Simulation summary

* KH2PO3Te (Cm), +2.4% uniaxial strain along [010], other dimensions held: r2SCAN (remark: doubtful) mh* (harmonic average over directions) 1.773 m_0
* WMoO6, two-dimensional crystal: revTPSS mh* (harmonic average over directions) 1.190 m_0
* MnGe3SSe3 (R3m): PBEsol (remark: doubtful: the gap is so narrow that the bands may be inverted) mh* (harmonic average over directions) 0.060 m_0
* SiC (P-6m2), +3.6% biaxial strain in the (0001) plane: r2SCAN+rVV10 (remark: doubtful) mh* (harmonic average over directions) 0.730 m_0; vs measured: unstrained SiC (6H, P63mc): hole mass 1 m_e
* KNbS3 (R3m): PBE (remark: doubtful: the gap is so narrow that the bands may be inverted) mh* (harmonic average over directions) 0.647 m_0
* MgCdZn4O6 (Cm): PBEsol mh* (harmonic average over directions) 0.504 m_0, polycrystalline shear modulus in the Voigt-Reuss-Hill approximation 35.41 GPa, E_VRH 97.49 GPa
* InGa3O6 (R3), +2% biaxial strain in the (0001) plane: WC mh* (harmonic average over directions) 1.843 m_0
* wurtzite InP (P63mc), -3% biaxial strain in the (11-20) plane, other dimensions held: PBE+D3 mh* (harmonic average over directions) 0.204 m_0; vs measured: InP (P63mc): hole mass 0.81 m_e (nanostructure, along c, magneto-photoluminescence up to 29 T)
* CsPbBrCl2 perovskite (P4/mmm), -2% biaxial strain in the (100) plane: LDA mh* (harmonic average over directions) 0.107 m_0, E_strain 7.433 meV per atom, average in-plane stress (σxx + σyy)/2 (tensile > 0) -1.710 GPa
* CdZnS2 (P-4m2), +2% uniaxial strain along [110]: PBEsol mh* (harmonic average over directions) 0.327 m_0, E_strain 0.961 meV per atom, axial stress under uniaxial loading (tensile positive) 0.765 GPa
* AgAuS (Cmcm), +1.5% biaxial strain in the (001) plane: PBEsol mh* (harmonic average over directions) 0.118 m_0
* Cd3S2Se (P3m1), +0.75% biaxial strain in the (0001) plane: PBE mh* (harmonic average over directions) 0.315 m_0, E_strain 0.694 meV per atom, average in-plane stress (σxx + σyy)/2 (tensile > 0) 0.642 GPa